1. Sc2AlN3 in Imm2: PW91 theoretical band gap 2.39 eV
2. CdMg2CuO4 in Pm: PBEsol formation energy -1.65 eV per atom
3. wurtzite SiGe in P63mc, -1% uniaxial strain along [1-100]: HSE06@PBE theoretical smallest direct gap 1.007 eV
4. h-TiAl2, uniaxially strained by +2% along [010]: EAM (force field) energy relative to the unstrained cell 2.256 meV/atom, uniaxial stress, positive in tension 2.182 GPa
5. PbCd4Se5 in Imm2, +1.5% biaxial strain in the (010) plane: PET-OMAD-S (machine-learned potential) energy relative to the unstrained cell 1.882 meV/atom, mean in-plane stress, positive in tension 0.716 GPa
6. titanium dioxide (TiO2) in Pnma, sheared by +1.5% between the [100] and [010] axes: PBEsol lowest optical phonon at the zone centre (negative if imaginary) 30.13 cm⁻¹, mean electronic relative permittivity 4.351, long-wavelength refractive index (mean over directions) 2.086 [lab value: unstrained TiO2 (phase not stated): refractive index = 2.9 (at 488 nm, 298 K); unstrained TiO2 (rutile, P42/mnm): electronic permittivity = 7.37 (weighted mean over directions)]
7. Hf2GeNbO8 in Pmm2: PBEsol (remark: doubtful) density of states within about 0.4 eV of the Fermi level 0.201 states/eV per atom
8. Ta2VN3 in P-6, -1.5% biaxial strain in the (0001) plane: LDA energy relative to the unstrained cell 10.79 meV/atom, mean in-plane stress, positive in tension -11.18 GPa
9. MgGa2GeN4 in I-4, (001) biaxial strain, ε = +1.5%: HSE06@PBE theoretical smallest direct gap 3.158 eV
10. ordered W0.5Mo0.5Se2, 2D form: PBE lattice constant a 3.319 Å, lattice constant b 5.749 Å, mean distance to the nearest neighbour 2.543 Å, height between the outermost atoms 3.349 Å, shortest distance from Se to its first shell of neighbours 2.541 Å, longest distance from Se to its first shell of neighbours 2.547 Å
11. wurtzite mercury telluride, optimized starting from the Cmc2_1 phase: Stillinger-Weber (force field) shear modulus (Hill average) 14.44 GPa, Young's modulus (Hill average) 38.89 GPa, elastic constant C11 62.67 GPa, elastic constant C12 33.65 GPa, elastic constant C13 30.61 GPa, elastic constant C33 65.70 GPa [lab value: HgTe (F-43m): shear modulus = 14.7 GPa, Young's modulus = 39.4 GPa (290 K, Hill average from single-crystal stiffnesses)]
12. NbMo3C2N2 in P3m1: r²SCAN density of states within about 0.2 eV of the Fermi level 0.272 states/eV per atom
13. ordered MoS0.25Se0.75Te in P3m1, (0001) biaxial strain, ε = -1.6%: PBE+D3(BJ) theoretical band gap 0.00 eV
14. InSbS4 in Cmmm, under 4 GPa: PBEsol lattice constant a 8.171 Å, lattice constant b 8.497 Å, lattice constant c 3.823 Å, density 4.565 g/cm³, mean distance to the nearest neighbour 2.494 Å, shortest distance from S to its first shell of neighbours 2.476 Å
15. 2H-tungsten diselenide, (0001) biaxial strain, ε = +1.2%: PBE+D3(BJ) lattice constant a 3.317 Å, lattice constant c 12.71 Å, density 9.371 g/cm³, mean distance to the nearest neighbour 2.541 Å, shortest distance from Se to its first shell of neighbours 2.541 Å, longest distance from Se to its first shell of neighbours 2.541 Å [lab value: unstrained WSe2 (2H, P63/mmc): a = 3.282, c = 12.937 Å; unstrained WSe2 (hexagonal, P63/mmc): density = 9.2 g/cm³ (298 K)]
16. Pd3Bi2S2 in R-3m: LDA density of states within about 0.2 eV of the Fermi level 0.450 states/eV per atom